Calculated properties

We ran r²SCAN+D3(BJ) on a neutral Hf monovacancy (V_{Hf}) in HfZrSe2Te2 (P3m1) (24-atom simulation cell, with respect to the elemental phases) (remark: doubtful: the cell, or its vacuum, may be too small for this result) and found that its formation enthalpy is 5.2 eV. We ran PBE on SnPb3Ge4Si4 (P1) (remark: doubtful: it includes the strain energy of another functional's geometry) and found that its ΔE_mix vs. Ima2 SnGeSi and Ima2 PbGeSi is 11.13 meV per atom. We ran PBE+D3(BJ) on InSe (R3m) and found that its average electron effective mass is 0.07 mₑ. As measured, it has an electron mass of 0.081 m_e (layered, along c, cyclotron resonance). When an isolated sheet of 2H-GaS (thickness of 2 layers) is calculated with optB86b-vdW, the electron affinity (EA) is 4.0 eV. We ran MACE-MPA-0 (machine-learned potential) on Nb2AsP(010) (Imm2) (slab thickness = 3.4 Å) and found that its surface energy is 1.8 J m-2. We ran PW91 on Zn substituting for Li (11-fold site) in Li2Si (R-3m) (1 in 16) (remark: doubtful: it includes the strain energy of another functional's geometry) and found that its energy of substitution is 0.4 eV. When an isolated sheet of α-SnSe (Pnma) (thickness of 3 layers) is calculated with GLLB-SC (remark: doubtful), the direction-averaged hole mass m_h (harmonic mean) is 0.309 mₑ. When a sheet of Pb4I7Br is calculated with LDA, the max. Γ phonon freq. (computed cell) is 131.5 cm-1. We ran PBE on the (001) surface of FeB (Pnma) (5.9 Å film) (remark: doubtful: it includes the strain energy of another functional's geometry) and found that its surface energy is 2.7 J m-2. When PtIn2(110) (Fm-3m) (slab thickness = 9.0 Å) is calculated with PBEsol, the N(E) within ~0.2 eV of E_F is 0.391 states/eV per atom. We ran r2SCAN on a neutral Zr monovacancy (V_{Zr}) (site 1 of 3) in HfZr3S8 (P1) (24-atom simulation cell) and found that its largest single-site spin moment (m_max) is 0.443 Bohr magnetons. We ran LDA+SOC on an isolated sheet of In2TeSe (P63mc) (thickness of 2 layers) (remark: doubtful) and found that its ionization energy is 5.1 eV. When an isolated sheet of Ga2SeS (P63mc) (thickness of 3 layers) is calculated with GLLB-SC, the direction-averaged hole mass m_h (harmonic mean) is 4.835 mₑ. We ran PBE on the (100) surface of TaMo (Cmmm) (6.5 Å film) and found that its WF is 3.9 eV. When CoPt(001) (P2/m) (slab thickness = 19.4 Å) is calculated with r2SCAN, the WF is 5.3 eV. We ran PBEsol on HfMoN2 (P-6m2) and found that its V/N is 11 Å3/atom.